Crystal & Space group & expt. & Theory & Calculated band gap [eV] \\
\hline
strontium bismuth sulfide SrBi$_2$S$_4$ & Pnma & - & DD-r2SCANH with spin-orbit coupling & 1.52 \\
intermetallic LaMg$_2$Ni$_9$ & R$\bar{3}$m & - & PBEsol & 0.00 \\
yttrium nickel arsenide YNiAs & P$\bar{6}$2m & - & r²SCAN & 0.00 \\
sodium bismuth telluride NaBiTe$_2$ & R$\bar{3}$m & - & HSE06 with spin-orbit coupling & 0.75 \\
calcium gallium phosphide Ca$_3$Ga$_2$P$_4$ & C2/c & - & HSE06 & 1.68 \\
barium silver antimonide BaAgSb & P$\bar{6}$m2 & - & HSE06 & 0.55 \\
magnesium aluminum sulfide MgAl$_2$S$_4$ & I$\bar{4}$ & MgAl2S4 (Pnma): band gap = 4.14 eV (single crystal, 300 K, optical energy gap) & HSE06 & 4.47 \\
LiAg3O2 & Ibam & - & HSE06 & 1.86 \\
MgBe2H6 & F222 & - & r2SCANh & 5.98 \\
nickel manganese fluoride NiMnF$_5$ & Immm & - & r2SCAN+U & 0.60 \\
barium calcium nitride BaCa$_2$N$_2$ & P$\bar{3}$m1 & - & HSE06 & 2.07 \\
La2YMn3P3O3 & Cmme & - & r²SCAN & 0.87 \\
Si$_4$HBr & P3m1 & - & optB86b-vdW & 1.23 \\
CdIn$_4$Sb$_4$Se & R3m & - & r2SCAN+rVV10 & 0.05 \\
KMgPO$_4$ & P2$_1$/c & - & an optimally tuned hybrid & 8.90 \\
B$_4$P$_2$O$_{11}$ & C2 & - & DD-r2SCANH & 11.72 \\
strontium manganese technetium oxide Sr$_2$MnTcO$_6$ & I4/mmm & - & r2SCAN+U & 0.00 \\
Mn3Ge2As & Cmcm & - & r²SCAN & 0.00 \\
RbI$_2$Br & Pnma & - & G0W0 with spin-orbit coupling & 3.41 \\
LaBi$_2$O$_4$I & P4/mmm & - & HSE06 & 2.09 \\
TlScP$_2$S$_7$ & C2 & - & HSE06 & 2.91 \\
cesium silver gold sulfide CsAgAu$_2$S$_2$ & C2/m & - & HSE06 & 2.45 \\
In2TeSe2 & P61 & - & DD-RSH-CAM with spin-orbit coupling & 2.04 \\
calcium magnesium indium nitride CaMg$_2$In$_2$N$_4$ & P$\bar{3}$m1 & - & r²SCAN & 0.00 \\